Formula	Symmetry	Case	Method	Remark	Result	expt.
orthorhombic W2CoIr	Pmma	biaxial ε_∥ = -2.25%, (010) plane	optPBE-vdW	-	average DOS within approximately ±0.4 eV of the Fermi level 0.767 states/eV per atom	-
cubic Ni2MnSb	Pm-3m	biaxial ε_∥ = -1.2%, (001) plane	PBEsol	-	average DOS within approximately ±0.4 eV of the Fermi level 0.586 states/eV per atom; near-E_F spin polarization -1.11 %; largest single-site spin moment (m_max) 3.515 Bohr magnetons; energy difference ΔE with respect to the unstrained lattice 1.191 meV per atom; mean in-plane stress (negative in compression) -1.232 GPa	-
monoclinic CoPd3Au2Sn8	Pm	-	optB86b-vdW	-	average DOS within approximately ±0.4 eV of the Fermi level 0.418 states/eV per atom	-
trigonal Nb2Pt2Se5Te3	P3m1	-	LDA	doubtful: the average over energy may be far from the value at the Fermi level itself, and can even change the other way	average DOS within approximately ±0.4 eV of the Fermi level 0.531 states/eV per atom	-
tetragonal CuAuLi8	I4_1/a	(001) biaxial strain, ε_∥ = +1%, ε_⊥ = 0	r2SCAN+SOC	-	average DOS within approximately ±0.4 eV of the Fermi level 0.342 states/eV per atom	-
orthorhombic Mn3PtPdNi7	Fmmm	-	r²SCAN	-	average DOS within approximately ±0.4 eV of the Fermi level 0.637 states/eV per atom; near-E_F spin polarization -33.05 %; largest single-site spin moment (m_max) 3.843 Bohr magnetons	-
monoclinic HfZrTiWS8	P2/m	-	r2SCAN+rVV10	-	average DOS within approximately ±0.4 eV of the Fermi level 0.362 states/eV per atom	-
Pd9CuSn2	P4/mmm	+1% uniaxial strain along [110]	r²SCAN	-	average DOS within approximately ±0.4 eV of the Fermi level 0.741 states/eV per atom; energy difference ΔE with respect to the unstrained lattice 0.400 meV per atom; applied uniaxial stress (σ > 0 for tension) 0.945 GPa	-
orthorhombic VNiAs	Pnma	uniaxial [100] strain of +3%, laterally clamped	r²SCAN	-	average DOS within approximately ±0.4 eV of the Fermi level 0.620 states/eV per atom; energy difference ΔE with respect to the unstrained lattice 8.419 meV per atom; applied uniaxial stress (σ > 0 for tension) 6.877 GPa	-
orthorhombic SrScS2	Imma	P-1-type ordering	PBEsol	-	average DOS within approximately ±0.4 eV of the Fermi level 0.411 states/eV per atom; energy difference ΔE with respect to the R-3m ordered configuration 76.96 meV per atom	-
rhombohedral Mg3CdSnO6	R3m	-	r²SCAN	-	average DOS within approximately ±0.4 eV of the Fermi level 0.277 states/eV per atom	-
monoclinic CeY3Rh4P4	C2	biaxial ε_∥ = +1%, (001) plane	r2SCAN+rVV10	doubtful: the average over energy may be far from the value at the Fermi level itself, and can even change the other way	average DOS within approximately ±0.4 eV of the Fermi level 0.848 states/eV per atom	-
tetragonal Ba2MnTeO6	P4/mmm	P4/mmm-type order, 67% pairs of dissimilar atoms	r²SCAN	-	average DOS within approximately ±0.4 eV of the Fermi level 0.117 states/eV per atom; near-E_F spin polarization -4.19 %; largest single-site spin moment (m_max) 3.963 Bohr magnetons; energy difference ΔE with respect to the Fm-3m ordered configuration 78.21 meV per atom	Ba2MnTeO6 (Fm-3m): ordered moment = 4.34 μB (for Mn, 2.1 K, neutron powder diffraction)
trigonal Ga3Al5N7Sb	P3m1	-	r²SCAN	-	average DOS within approximately ±0.4 eV of the Fermi level 0.067 states/eV per atom	-
C10H12Cl2AgN4O2	P-1	at 3 GPa	SOGGA	doubtful: the average over energy may be far from the value at the Fermi level itself, and can even change the other way	average DOS within approximately ±0.4 eV of the Fermi level 0.087 states/eV per atom	-
C4N5S3	P-1	at 6 GPa	HSE06+D3(BJ)	-	average DOS within approximately ±0.4 eV of the Fermi level 0.106 states/eV per atom	-